formula & space group & system & functional & remark & result & experimental value \\
\hline
V3W2O12 & Pbcn & - & DFT-r2SCAN & - & largest atom-resolved magnetic moment 0.52 μB; saturation magnetization 0.13 T; energy of the lowest non-ferromagnetic order relative to the ferromagnetic state 7 meV per magnetic atom & - \\
AgCu$_2$SbTe$_4$ & #121 & C interstitial & r2SCAN+rVV10 & with the framework broken & C binding energy (one added atom) -3.63 eV & - \\
Ru$_2$P & #62 & non-spin-polarized & DFT-r2SCAN & - & crystal density 9.82 g/cc; cohesive energy per atom 5.77 eV/atom; DOS(E$_F$) 0.674 per eV per atom & Ru2P (Pnma): density = 9.855 g/cm³ (x-ray) \\
alumotantite (AlTaO$_4$) & - & Ta monovacancy & r2SCAN, against HSE06's band edges & - & depth of the donor charge transition level from the CBM 3.90 eV; acceptor transition level relative to the valence band maximum 1.93 eV; depth of the defect's deepest level from the nearer band edge 2.47 eV & - \\
SmZnPO & #166 & - & DFT-HSE06 & 4f levels left out & computed electronic band gap 2.02 eV & - \\
RhPd$_2$ & #164 & - & DFT-PBEsol & - & modulus of rigidity 86 GPa; tensile modulus 230 GPa & - \\
La$_4$OsSi$_5$O$_{18}$ & #1 & - & DFT-r2SCAN & - & modulus of rigidity 28 GPa; tensile modulus 74 GPa & - \\
La$_3$Nb$_8$O$_{24}$ & #12 & - & DFT-r2SCAN & - & modulus of rigidity 78 GPa; tensile modulus 206 GPa & - \\
Ga$_4$GeSb$_2$Te(2 1 1) & #82 & - & r2SCAN+rVV10 & - & surface energy σ 0.78 J/m^2 & - \\
Zr2GaC & P63/mmc & dilute N solute & DFT-r2SCAN & - & enthalpy of solution of N substituting for C -3.47 eV; ΔH$_{sol}$(N on C site) at saturation 0.14 eV; relaxation volume of N on the C site -2.7 Å^3 & - \\
antifluorite Mg$_2$C & - & - & DFT-r2SCAN & - & computed electronic band gap 1.11 eV & - \\
GeSe2 & P42/nmc & - & HSE06+D3 & - & cell volume per atom 24.5 Å3/atom & - \\
Mg$_3$WO$_6$(0 1 1) & #14 & - & DFT-r2SCAN & - & surface energy σ 1.26 J/m^2 & - \\
BeTe & F-43m & - & r2SCAN+rVV10 & - & effective mass of electrons 0.37 mₑ & - \\
U$_2$Ge$_3$Si$_3$(0 1 0) & #47 & - & DFT-r2SCAN & - & surface energy σ 1.40 J/m^2 & - \\
Lu$_2$ReIr$_3$ & #194 & - & DFT-r2SCAN & - & crystal density 17.70 g/cc; energy above the lowest-energy combination of other phases 19 meV/atom; cohesive energy per atom 7.04 eV/atom; DOS(E$_F$) 0.90 per eV per atom & - \\
InAsSe(0 0 1) & #62 & - & RPBE & - & ΔE_H (RPBE) 1.01 eV & - \\
Na$_2$HPO$_3$·5H$_2$O & #31 & - & DFT-r2SCAN & - & total magnetic moment per atom 0.00 μB/atom & - \\
CsBaI$_3$ & #62 & - & r2SCAN+rVV10 & - & self-trapped hole level depth 1.63 eV; energy gain upon hole self-trapping 0.513 eV & - \\
YAg$_{16}$In$_{15}$Se$_{16}$S$_{16}$ & #5 & - & HSEsol & - & cell volume per atom 25.6 Å3/atom & - \\
Ca3Al2TiSi3O13F2 & Cc & - & DFT-r2SCAN & - & ΔE$_f$ -3.40 eV/atom & - \\
Hf$_3$MnN & #63 & - & DFT-r2SCAN & - & modulus of rigidity 89 GPa; tensile modulus 219 GPa & - \\
TbCd$_3$(21$\bar{3}$0) & #194 & - & DFT-r2SCAN & - & surface energy σ 0.97 J/m^2 & - \\
BaMgO2 & Cmcm & (010) surface & the study of adsorption in HSE06 (starting from r2SCAN's structures) & at this coverage & ΔE_H* (HSE06) 0.344 eV & - \\
LiMoS$_2$ & #2 & neutral S monovacancy, sulfur chemical potential at its upper limit & DFT-r2SCAN & - & E$_f$ 3.11 eV & - \\
BiTa$_3$O$_9$ & #11 & - & a fit to the RPA's screening (on r2SCAN's bands) & - & screening parameter μ 1.36 Å⁻¹ & - \\
WNiP8 & P-31c & - & DFT-r2SCAN & - & crystal density 5.53 g/cc; energy above the lowest-energy combination of other phases 15 meV/atom; cohesive energy per atom 4.24 eV/atom; DOS(E$_F$) 0.17 per eV per atom & - \\
ScNi$_4$As$_2$ & #136 & - & DFT-r2SCAN & - & modulus of rigidity 66 GPa; tensile modulus 174 GPa & - \\
K2NiF4-type Rb$_2$MgF$_4$ & - & - & DFT-HSE06 & - & computed E$_g$ (direct) 8.74 eV & - \\
YCo$_2$Si$_2$(1 0 5) & #139 & non-spin-polarized & DFT-r2SCAN & - & work function φ 3.88 eV & - \\
CoAl$_{24}$B$_7$N$_{32}$ & #1 & - & DFT-r2SCAN & the magnetic order is undecided & largest atom-resolved magnetic moment 2.60 μB; saturation magnetization 0.07 T; energy of the lowest non-ferromagnetic order relative to the ferromagnetic state 0.0 meV per magnetic atom & - \\
Cu$_2$CoB$_2$O$_6$ & #14 & - & r2SCAN+U & - & cell volume per atom 10.0 Å3/atom & volume = 9.90 Å³/atom (diffraction) \\